First-principles data

Q: What does MACE-MPA-0 (machine-learned potential) give for orthorhombic In2BiSbS6 (space group No. 31) (-0.75% biaxial strain in the (100) plane)?
A: The volume per atom is 25 A^3/atom.

Task: estimate the DFT-HSE06 result for orthorhombic Sn2GeSi (space group No. 25) (at 0.5 GPa).
Answer: electronic DOS in a window of about ±0.2 eV centered on the Fermi energy 0.015 states/eV per atom

Q: What does PET-OMAD-S (machine-learned potential) give for monoclinic SnPb2SiO8 (space group No. 12)?
A: The volume per atom is 12 A^3/atom.

Q: What does r2SCAN+D3(BJ) give for monoclinic Hf2PtSe3Te3 (space group No. 8) (remark: without LO-TO splitting)?
A: The highest-frequency Γ mode without LO–TO splitting is 214 cm-1.

Q: What does DFT-r2SCAN give for tetragonal Sc6ZnGeN8 (space group No. 111)?
A: The ΔE_f is -1.4 eV per atom.

Task: estimate the PET-OMAD-S (machine-learned potential) result for rhombohedral SrAgCuZn (space group No. 160).
Answer: elastic modulus C44 13.65 GPa, Poisson's ratio (Voigt–Reuss–Hill average) 0.298, v_L (polycrystal) 3.425 km s⁻¹, S-wave velocity of the polycrystalline material 1.835 km s⁻¹ and θ_D from elastic constants 218.3 K

Q: What does PET-MAD-S 1.6 (machine-learned potential) give for monoclinic K5H3F2 (space group No. 12)?
A: The minimum optical phonon frequency ω_min at the Γ point (imaginary modes negative) is 85.37 cm-1.

Task: estimate the DFT-r2SCAN result for orthorhombic Cu2ZnSiS2Se2 (space group No. 42) (at 2 GPa).
Answer: calculated direct gap E_g,dir 1.322 eV

Task: estimate the DFT (LDA) result for trigonal BiTeF (space group No. 156) (remark: doubtful: it relaxed to a cell whose proportions differ from the given one's by over 8%).
Answer: minimum optical phonon frequency ω_min at the Γ point (imaginary modes negative) 105.1 cm-1

Q: What does MACE-MPA-0 (machine-learned potential) give for tetragonal SrMo2Ge2C (space group No. 123)?
A: The maximum zone-centre phonon frequency ω_max of the modelled cell is 565.3 cm-1.

Task: estimate the DFT-PBEsol result for monoclinic SrCa4O5 (space group No. 12) (+1.6% biaxial strain in the (001) plane).
Answer: minimum optical phonon frequency ω_min at the Γ point (imaginary modes negative) 126.0 cm-1, mean clamped-ion dielectric constant 3.857 and orientationally averaged refractive index in the long-wavelength limit 1.964

Task: estimate the DFT-r2SCAN result for cubic ScNiAs (space group No. 216) (on the lattice of ScPdAs).
Answer: maximum spin magnetic moment on a single atom 0.000 μB

Task: estimate the AK13 result for Al2Ga2GeAs2Se (space group C2).
Answer: calculated VBM–CBM gap 2.0 eV

Q: What does DFT-PBEsol give for rhombohedral BaMg2As2O8 (space group No. 148)?
A: The static dielectric constant is 12.

Task: estimate the DFT-HSE06 result for monoclinic Ag2Cu3Al2 (space group No. 12) (-3% uniaxial strain along [001]).
Answer: electronic DOS in a window of about ±0.2 eV centered on the Fermi energy 0.247 states/eV per atom, strain energy E_s 2.672 meV/atom and uniaxial stress (tension positive) -0.993 GPa

Q: What does DFT-r2SCAN give for cubic CaPdF6 (space group No. 225)?
A: The minimum optical phonon frequency ω_min at the Γ point (imaginary modes negative) is -51.39 cm-1, the mean clamped-ion dielectric constant is 2.250, the orientationally averaged refractive index in the long-wavelength limit is 1.500 and the linear birefringence (e-ray index minus o-ray index) is 0.000.

Task: estimate the DFT (LDA) result for orthorhombic Cd2HgZnSTe3 (space group No. 38).
Answer: ΔE_f -0.3 eV per atom

Task: estimate the DFT-PBEsol result for tetragonal BaWSe4 (space group No. 88).
Answer: ΔE_f -0.8 eV per atom

Q: What does r2SCAN+D3(BJ) give for monoclinic Ba2SeS5 (space group No. 5)?
A: The electron effective mass m* is 0.80 m_e.

Task: estimate the MACE-MPA-0 (machine-learned potential) result for trigonal HfVInN (space group No. 164).
Answer: elastic modulus C44 54.02 GPa, Poisson's ratio (Voigt–Reuss–Hill average) 0.282, v_L (polycrystal) 4.480 km s⁻¹, S-wave velocity of the polycrystalline material 2.470 km s⁻¹ and θ_D from elastic constants 331.0 K

Task: estimate the DFT-HSE06 result for SrMgPdSnGe (space group C2221).
Answer: bulk modulus K 62 GPa

Task: estimate the r2SCAN+D3(BJ) result for Cu2GeCl6 (space group R-3).
Answer: calculated VBM–CBM gap 0.7 eV

Task: estimate the DFT-PBEsol result for BaCu3O4 (space group Cmmm) (+1% biaxial strain in the (010) plane).
Answer: electronic DOS in a window of about ±0.2 eV centered on the Fermi energy 0.332 states/eV per atom, spin polarisation near the Fermi level 1.11 %, maximum spin magnetic moment on a single atom 0.205 μB, strain energy E_s 1.371 meV/atom and direction-averaged in-plane stress σ_ip (positive for tension) 1.458 GPa

Task: estimate the DFT-r2SCAN result for orthorhombic GeSn (space group No. 51) (remark: without LO-TO splitting).
Answer: highest-frequency Γ mode without LO–TO splitting 240 cm-1

Q: What does DFT-r2SCAN give for rhombohedral TaMo4 (space group No. 166)?
A: The volume per atom is 16 A^3/atom.

Task: estimate the r2SCAN+rVV10+SOC result for trigonal ZrPtS3Te (space group No. 156) (on the lattice of ZrHfS3Te).
Answer: electronic DOS in a window of about ±0.2 eV centered on the Fermi energy 0.235 states/eV per atom

Q: What does DFT-PBEsol give for hexagonal CdHOBr (space group No. 186) (+4.5% biaxial strain in the (0001) plane, other dimensions held)?
A: The strain energy E_s is 23.66 meV/atom and the direction-averaged in-plane stress σ_ip (positive for tension) is 4.751 GPa.

Task: estimate the DFT-PBEsol result for hexagonal HfAg5 (space group No. 189).
Answer: elastic modulus C33 208.6 GPa, elastic modulus C44 28.95 GPa, direction-averaged ω_p 4.797 eV, unscreened plasma energy in the basal plane 4.764 eV, intraband plasma energy for polarisation parallel to the c axis 4.861 eV and ⟨ρλ⟩ (orientational average) 11.31 10⁻¹⁶ Ω m²

Task: estimate the PET-OMat-S+D3(BJ) (machine-learned potential) result for zinc-blende ZnSe (+1.5% uniaxial strain along [110]).
Answer: volume per atom 23 A^3/atom
Measurements on unstrained ZnSe (F-43m) find a volume of 22.76 Å³/atom (diffraction).

Task: estimate the SevenNet-l3i5 (machine-learned potential) result for cubic Hf8CN (space group No. 225).
Answer: Hill-averaged shear modulus G_H 34.82 GPa, isotropic Young's modulus in the Voigt–Reuss–Hill (VRH) scheme 94.77 GPa, elastic modulus C11 178.1 GPa, elastic modulus C12 81.14 GPa, elastic modulus C44 27.85 GPa and Poisson's ratio (Voigt–Reuss–Hill average) 0.361

Q: What does DFT-HSE06 give for tetragonal Zr2RhNiCu2Al2 (space group No. 115)?
A: The electronic DOS in a window of about ±0.2 eV centered on the Fermi energy is 0.475 states/eV per atom.

Task: estimate the MACE-MPA-0 (machine-learned potential) result for tetragonal CoRu3Sn8 (space group No. 89).
Answer: ΔE_f -0.1 eV per atom